With HSE06+BSE, we obtain for monoclinic Ca2O8Pb3 (C2/m, no. 12) (at 15 GPa) a refractive index at 589 nm with excitons of 2.219.
Experimentally, Al2GaN3 (alloy, P63mc) has a refractive index of 2.174 (film, in the basal plane, prism coupling at 632.8 nm). With HSE06+BSE, we obtain for hexagonal Al2GaN3 (P6_3mc, no. 186) (at 4 GPa) a refractive index at 589 nm with excitons of 2.252.
When SnO2 (P42/mnm) is measured, the refractive index is 2.1. Calculations on anatase-type tin(IV) oxide (I4_1/amd, no. 141) with HSE06+BSE yield a refractive index at 589 nm with excitons of 2.000.
With HSE06+BSE, we obtain for ZrGeO4 (Cmmm) a refractive index at 589 nm with excitons of 2.144.
In experiments on unstrained GaN (hexagonal, P63mc), the refractive index is 2.4. Calculations on GaN (gallium mononitride) (-1.2% uniaxial strain parallel to [1-100]) with HSE06+BSE yield a refractive index at 589 nm with excitons of 2.452.
When unstrained KTaO3 (cubic perovskite, Pm-3m) is measured, the refractive index is 2.24 (at 633 nm, 298 K). With HSE06+BSE, we obtain for cubic KTaO3 (potassium metatantalate) (Pm-3m, no. 221) (sheared by +3.6% between the [110] and [001] axes) a refractive index at 589 nm with excitons of 2.376.
Calculations on rhombohedral HfMgN2 (R-3m, no. 166) with HSE06+BSE yield a refractive index at 589 nm with excitons of 2.920.
With HSE06+BSE, we obtain for tetragonal AlGaNa2S4 (I-42m, no. 121) (in the Na2AlGaSe4 lattice) a refractive index at 589 nm with excitons of 2.366.
With HSE06+BSE, we obtain for tetragonal MgS2Zn (I-42d, no. 122) (at 4 GPa) a refractive index at 589 nm with excitons of 2.371.
Calculations on monoclinic O6SbScSr2 (C2/m, no. 12) with HSE06+BSE yield a refractive index at 589 nm with excitons of 2.068.
With HSE06+BSE, we obtain for monoclinic CaGeO8SiSr3 (C2, no. 5) a refractive index at 589 nm with excitons of 1.835.
Experiment gives Y2O3 (cubic, Ia-3) a refractive index of 1.859 (ceramic, at 4000 nm). Calculations on Y2O3 (P63/mmc) with HSE06+BSE yield a refractive index at 589 nm with excitons of 2.058.
With HSE06+BSE, we obtain for SrMg2O3 (Immm) a refractive index at 589 nm with excitons of 1.901.
Experiment gives BAs (F-43m) a refractive index of 3.29 (at 657 nm, Fabry-Perot interference). With HSE06+BSE, we obtain for cubic boron monoarsenide a refractive index at 589 nm with excitons of 3.353.
With G0W0+BSE, we obtain for cubic Ba2O6SbY (Fm-3m, no. 225) (in the Ba2ScSbO6 lattice) a refractive index at 589 nm with excitons of 2.071.
With HSE06+BSE, we obtain for Mg3ZnO4 (C2/m) (at 6 GPa) a refractive index at 589 nm with excitons of 1.906.